Simulation summary

r2SCANh predicts that a neutral V_{Se} center (site 3 of 3) in trigonal Mo4S5Se3 (space group P3m1, trigonal) (supercell of 36 atoms) has a calculated largest Eg near the Fermi energy of 0.400 eV and a calculated ε(lowest unoccupied) − ε(highest occupied) of 0.400 eV.

hybrid DFT (HSE06) gives a neutral Ge interstitial in Cd4Sn5GeO16 (space group P-1) (26-atom cell) a calculated largest Eg near the Fermi energy of 1.544 eV and a calculated ε(lowest unoccupied) − ε(highest occupied) of 1.544 eV.

PBEsol0 gives orthorhombic Ba2SiSe4 (space group Ama2, orthorhombic) a calculated largest Eg near the Fermi energy of 4.179 eV and a calculated ε(lowest unoccupied) − ε(highest occupied) of 4.179 eV.

In the lab, undoped Zn3V2O8 (Cmce) shows a band gap of 2.96 eV (powder, UV-vis absorption edge with integrating sphere). DD-r2SCANH predicts that a W_{Zn} center (site 2 of 2) in orthorhombic trizinc divanadate (space group Cmce, orthorhombic) (substituted fraction x = 1/6) has a calculated largest Eg near the Fermi energy of 1.609 eV, a calculated ε(lowest unoccupied) − ε(highest occupied) of 1.155 eV, a net spin magnetization integrated over the cell of 4 μ_B and a largest atomic spin magnetic moment of 0.861 μ_B.

Measurements on undoped AgGaSe2 (I-42d) find a band gap of 1.83 eV (direct). hybrid DFT (HSE06) gives a Hg_{Ag} center in chalcopyrite silver selenogallate (substituted fraction x = 1/10) a calculated largest Eg near the Fermi energy of 1.092 eV and a calculated ε(lowest unoccupied) − ε(highest occupied) of 0.000 eV.

In the lab, undoped KZn2BO3Br2 (R32) shows an optical gap of 6.01 eV (UV absorption edge). r2SCAN+D3(BJ) predicts that As substituting for O in KZn2BO3Br2 (space group R32) (1 in 12) has a calculated largest Eg near the Fermi energy of 1.864 eV and a calculated ε(lowest unoccupied) − ε(highest occupied) of 1.148 eV.

hybrid DFT (HSE06) predicts that a Cd_{In} center in triclinic InGa5Sb6 (space group P1, triclinic) (substituted fraction x = 1/4) has a calculated largest Eg near the Fermi energy of 0.385 eV and a calculated ε(lowest unoccupied) − ε(highest occupied) of 0.000 eV.

r2SCAN0 predicts that a neutral Sc-on-In antisite in Sc3InAl2N6 (space group Pmmm) (48-atom cell) has a calculated largest Eg near the Fermi energy of 2.846 eV and a calculated ε(lowest unoccupied) − ε(highest occupied) of 2.846 eV.